Simulation summary

Task: estimate the vdW-DF-cx result for wurtzite SiGe in P63mc (+3.6% biaxial strain in the (0001) plane).
Answer: calculated electronic band gap 0.00 eV
In the lab, Si0.5Ge0.5 (alloy, amorphous) shows an optical gap of 1.45 eV (film, hydrogenated a-Si,Ge:H, about 50 at.% Ge, glow discharge, Tauc plot).

Q: What does GGA-PBE give for Al₃GaO₆ in R3̄ ((0001) plane strained biaxially by +2%)?
A: The calculated electronic band gap is 4.24 eV.
In the lab, Al3GaO6 (alloy, R-3c) shows a band gap of 7.88 eV (film, XPS energy-loss onset).

Task: estimate the GW (G0W0@PBE) result for wolframite-type ScNbO4 in P2/c (+2% biaxial strain in the (001) plane).
Answer: calculated electronic band gap 5.14 eV
In the lab, unstrained ScNbO4 (monoclinic wolframite-type, P2/c) shows a band gap of 4.8 eV (powder, UV-vis diffuse reflectance).

Task: estimate the LDA result for PtCo₂Mn in Pmm2.
Answer: calculated electronic band gap 0.00 eV

Q: What does GGA-PBEsol give for K₂SbNbO₆ in P4/mmm ((001) plane strained biaxially by -1.6%)?
A: The calculated electronic band gap is 0.90 eV.

Task: estimate the HSE06@PBE result for rutile GeO₂ in P4₂/mnm (-1.6% [100] uniaxial strain).
Answer: calculated electronic band gap 3.01 eV
When unstrained GeO2 (rutile, P42/mnm) is measured, the optical gap is 5.35 eV (direct-allowed transition).

Task: estimate the HSE result for Al₂PAs in Pmn2₁ ((001) plane strained biaxially by -0.8%).
Answer: calculated electronic band gap 2.43 eV

Q: What does HSE06@PBE give for Au₃KS₂ in C2/m ((001) plane strained biaxially by -1.5%)?
A: The calculated electronic band gap is 2.09 eV.

Task: estimate the GW (G0W0@PBEsol) result for AlGa₃N₄ in P4̄3m.
Answer: calculated electronic band gap 3.68 eV
When AlGa3N4 (alloy, P63mc) is measured, the band gap is 3.95 eV (film, 106 nm, 300 K, spectroscopic ellipsometry).

Q: What does PBE+D3 give for In₂SeS in P6̄m2?
A: The calculated electronic band gap is 0.46 eV.

Task: estimate the AM05 result for AlPt₃ in Pm3̄m ((001) plane strained biaxially by +1.6%).
Answer: calculated electronic band gap 0.00 eV

Task: estimate the PBE0 result for ZrSSe in P3m1.
Answer: calculated electronic band gap 1.74 eV
As measured, ZrSSe (P-3m1) has a band gap of 1.46 eV (single crystal, n-type, approximate).

Q: What does rev-vdW-DF2 give for GaAlCdS₄ in I4̄ ((110) plane strained biaxially by -2%)?
A: The calculated electronic band gap is 2.21 eV.

Q: What does PBE0 give for Ga₅PAs₄ in I4̄ ((001) plane strained biaxially by -1.5%)?
A: The calculated electronic band gap is 2.02 eV.
Experiment gives GaP0.2As0.8 (alloy, F-43m) a band gap of 1.67 eV (polycrystal, 1e+17 carriers per cm³, 300 K, direct, electroreflectance).

Q: What does GGA-PBE give for CoPd2Au2Cu in Pm (+1% biaxial strain in the (001) plane)?
A: The calculated electronic band gap is 0.00 eV.

Task: estimate the rev-vdW-DF2 result for AgPdRb₂F₆ in Fm3̄m.
Answer: calculated electronic band gap 0.00 eV

Q: What does HSEsol give for Mo₂S₃Se in P3m1?
A: The calculated electronic band gap is 0.00 eV.
Measurements on Mo2S3Se (alloy, P63/mmc) find an optical gap of 1.79 eV (1 layer, photoluminescence).

Task: estimate the r²SCAN result for Al₅CuMoTa in P4/mmm.
Answer: calculated electronic band gap 0.00 eV

Q: What does GGA-PBEsol give for AlIn₂Sb₃ in P3m1 (remark: doubtful: the gap is so narrow that the bands may be crossed or inverted)?
A: The calculated electronic band gap is 0.07 eV.

Task: estimate the GGA-PBE result for In2Ga3As5 in R3m (+1% biaxial strain in the (0001) plane).
Answer: calculated electronic band gap 0.00 eV
In the lab, Ga0.6In0.4As (alloy, F-43m) shows a band gap of 0.9 eV (polycrystal, direct, n-type, extrapolated to 0 K, optical absorption).

Task: estimate the LDA result for Al₅CuNi₃Ru in P4mm (shear strain of +1.2% between the [100] and [001] directions).
Answer: calculated electronic band gap 0.00 eV

Q: What does HSE give for Zn₃Hg₃SeTe₅ in P3m1 ((0001) plane strained biaxially by +1.5%)?
A: The calculated electronic band gap is 0.56 eV.

Q: What does LDA give for epsilon-FeSi in P213 (remark: doubtful: the gap is so narrow that the bands may be crossed or inverted)?
A: The calculated electronic band gap is 0.13 eV.
Experimentally, FeSi (P213) has a band gap of 0.06 eV (ε, B20).

Q: What does GGA-PBE give for CuGaHfTiO6 in R3?
A: The calculated electronic band gap is 1.04 eV.